Computed values

With DSH+SOC, we obtain for neutral vanadium on the Nb site (site 4 of 4) in NbVCo$_2$Ge$_2$ (No. 6) (cell size N$_{atoms}$ = 48) a theoretical widest gap near the Fermi level of 1.091 eV and a theoretical gap between filled and empty levels of 1.091 eV.
Calculations on a Cd-for-In substitution in HInO$_2$ (No. 198) (1 in every 8 substituted) with HISS yield a theoretical widest gap near the Fermi level of 3.583 eV, a theoretical gap between filled and empty levels of 0.000 eV, a net spin moment of the cell of 1 μB and a largest spin moment on one atom of 0.195 μB. Measurements on HInO2 (Pmn21) find an optical gap of 3.7 eV (at an unstated temperature, by diffuse reflectance, on a powder).
With hybrid DFT (HSE06), we obtain for a Fe_{Ru} center in rhombohedral NaRuF6 (R-3) (site fraction 1/4) (remark: doubtful) a theoretical widest gap near the Fermi level of 2.968 eV.
With TASK, we obtain for In$_3$GaAl$_4$As$_8$ (No. 6) a theoretical widest gap near the Fermi level of 1.916 eV and a theoretical gap between filled and empty levels of 1.916 eV.
With hybrid DFT (HSE06), we obtain for a neutral K vacancy in KTaO$_3$ (No. 65) (cell size N$_{atoms}$ = 30) a theoretical widest gap near the Fermi level of 3.621 eV and a theoretical gap between filled and empty levels of 0.000 eV. Experiment gives undoped KTaO3 (Pm-3m) a band gap of 3.6 eV (powder, diffuse reflectance absorption spectroscopy).
With hybrid DFT (HSE06), we obtain for Cr substituting for Sn in Sr2SnO4 (P42/ncm) (1 in 4) (remark: doubtful) a theoretical widest gap near the Fermi level of 2.562 eV. Experimentally, undoped Sr2SnO4 (Cmce) has an optical gap of 4.6 eV (roughly, at an unstated temperature, by optical absorption).
With hybrid DFT (HSE06), we obtain for Mg$_3$Cd$_3$S$_2$Te$_4$ (No. 1) a theoretical widest gap near the Fermi level of 1.988 eV and a theoretical gap between filled and empty levels of 1.988 eV.
Calculations on an In-for-Ga substitution (site 1 of 3) in Ga$_3$Al$_4$P$_6$As (No. 8) (1 in every 9 substituted) with DFT (r2SCAN) yield a theoretical widest gap near the Fermi level of 1.842 eV and a theoretical gap between filled and empty levels of 1.842 eV.
With r2SCANh, we obtain for PbSi$_2$C$_3$ (No. 156) a theoretical widest gap near the Fermi level of 0.831 eV and a theoretical gap between filled and empty levels of 0.831 eV.
With DFT (LDA), we obtain for P substituting for N in a sheet of HfNAt (1 in 8) a theoretical widest gap near the Fermi level of 0.829 eV and a theoretical gap between filled and empty levels of 0.829 eV.
With hybrid DFT (HSE06), we obtain for neutral Ar in an interstitial position in TlGaO$_2$ (No. 46) (cell size N$_{atoms}$ = 32) a theoretical widest gap near the Fermi level of 2.666 eV and a theoretical gap between filled and empty levels of 2.666 eV.
With GW (G0W0 from r2SCAN), we obtain for a W_{Nb} center in orthorhombic Cs2AgNbSe4 (Fddd) (site fraction 1/4) a theoretical widest gap near the Fermi level of 1.761 eV and a theoretical gap between filled and empty levels of 1.308 eV.
With DD-PBE0, we obtain for a neutral F vacancy (site 3 of 3) in Cs$_3$YF$_6$ (No. 2) (cell size N$_{atoms}$ = 30) a theoretical widest gap near the Fermi level of 7.309 eV, a theoretical gap between filled and empty levels of 2.755 eV and a net spin moment of the cell of 1 μB.
With HSE03, we obtain for the neutral point defect Li_{i} in rhombohedral Mg2CoWO6 (R3) (supercell size: 40 atoms) a theoretical widest gap near the Fermi level of 2.747 eV, a theoretical gap between filled and empty levels of 0.131 eV, a net spin moment of the cell of 11 μB and a largest spin moment on one atom of 2.649 μB.
With DFT (LDA), we obtain for Mg$_{11}$PbGe$_{12}$O$_{36}$ (No. 5) a theoretical widest gap near the Fermi level of 1.701 eV and a theoretical gap between filled and empty levels of 1.701 eV.
Calculations on an Al-for-Si substitution (site 3 of 5) in Ge$_2$Si$_5$ (No. 12) (1 in every 30 substituted) with hybrid DFT (HSE06) yield a theoretical widest gap near the Fermi level of 0.951 eV and a theoretical gap between filled and empty levels of 0.000 eV.
Calculations on Cd$_7$SSe$_2$Te$_4$ (No. 8) with SCAN0 yield a theoretical widest gap near the Fermi level of 2.074 eV and a theoretical gap between filled and empty levels of 2.074 eV.
Calculations on a neutral Tl interstitial in CsTlBr2 (R-3m) (28-atom cell) with hybrid DFT (HSE06) yield a theoretical widest gap near the Fermi level of 2.524 eV, a theoretical gap between filled and empty levels of 1.021 eV, a net spin moment of the cell of 1 μB and a largest spin moment on one atom of 0.126 μB.
Calculations on laurionite-type HPbOI with hybrid DFT (HSE06) yield a theoretical widest gap near the Fermi level of 3.698 eV and a theoretical gap between filled and empty levels of 3.698 eV.
With hybrid DFT (HSE06), we obtain for an As-for-O substitution (site 3 of 3) in ZrSi$_2$O$_6$ (No. 15) (1 in every 24 substituted) a theoretical widest gap near the Fermi level of 2.366 eV, a theoretical gap between filled and empty levels of 2.366 eV, a net spin moment of the cell of 1 μB and a largest spin moment on one atom of 0.393 μB.
With B1WC, we obtain for Y$_3$ScO$_6$ (No. 36) a theoretical widest gap near the Fermi level of 5.231 eV and a theoretical gap between filled and empty levels of 5.231 eV.
Calculations on neutral Mg on the Zn site in Mg$_2$Cd$_2$ZnTe$_5$ (No. 8) (cell size N$_{atoms}$ = 40) with DFT (PBEsol) yield a theoretical widest gap near the Fermi level of 1.196 eV and a theoretical gap between filled and empty levels of 1.196 eV.
Calculations on a Cd-for-Ge substitution in pyrite-type GeN$_2$ (No. 205) (1 in every 8 substituted) with DFT (LDA) yield a theoretical widest gap near the Fermi level of 1.446 eV and a theoretical gap between filled and empty levels of 0.000 eV.
Calculations on LuGaB$_2$O$_5$N (No. 1) (small pair separation) with HISS yield a theoretical widest gap near the Fermi level of 3.586 eV, a theoretical gap between filled and empty levels of 3.586 eV, a net spin moment of the cell of 2 μB and a largest spin moment on one atom of 0.569 μB.
With HSE12, we obtain for LaAuO3 (P21/m) a theoretical widest gap near the Fermi level of 3.923 eV and a theoretical gap between filled and empty levels of 3.923 eV.
With hybrid DFT (HSE06), we obtain for Cs$_2$Li$_2$ZrSe$_4$ (No. 21) a theoretical widest gap near the Fermi level of 3.415 eV and a theoretical gap between filled and empty levels of 3.415 eV.
With DFT (PBEsol), we obtain for a La-for-Y substitution in delafossite YCuO$_2$ (No. 166) (1 in every 7 substituted) a theoretical widest gap near the Fermi level of 2.549 eV and a theoretical gap between filled and empty levels of 2.549 eV. In the lab, undoped YCuO2 (phase not stated) shows an optical gap of 3.5 eV.
Calculations on a Se-for-Br substitution (next to 1 Ca and 2 Pb) in a sheet of Ca$_2$PbBr$_6$ (1 in every 18 substituted) with HSEsol yield a theoretical widest gap near the Fermi level of 3.013 eV, a net spin moment of the cell of 1 μB and a largest spin moment on one atom of 0.555 μB.
With r2SCAN+rVV10, we obtain for Sn substituting for V (site 1 of 2) in SrNb2V2O11 (Cm) (1 in 4) (remark: doubtful) a theoretical widest gap near the Fermi level of 2.197 eV. In experiments on undoped SrNb2V2O11 (Cm), the band gap is 2.01 eV (powder, UV-vis diffuse reflectance).
With HSE06+D3(BJ), we obtain for CdSn$_3$Zn$_2$O$_6$ (No. 8) a theoretical widest gap near the Fermi level of 2.440 eV and a theoretical gap between filled and empty levels of 2.440 eV.
With hybrid DFT (HSE06), we obtain for a Se-for-As substitution in FrK$_2$As (No. 225) (1 in every 8 substituted) a theoretical widest gap near the Fermi level of 0.820 eV and a theoretical gap between filled and empty levels of 0.000 eV.
With hybrid DFT (HSE06), we obtain for Ni substituting for Zn in ZnWO4 (P2/c) (1 in 4) a theoretical widest gap near the Fermi level of 4.374 eV, a theoretical gap between filled and empty levels of 4.374 eV, a net spin moment of the cell of 2 μB and a largest spin moment on one atom of 1.762 μB.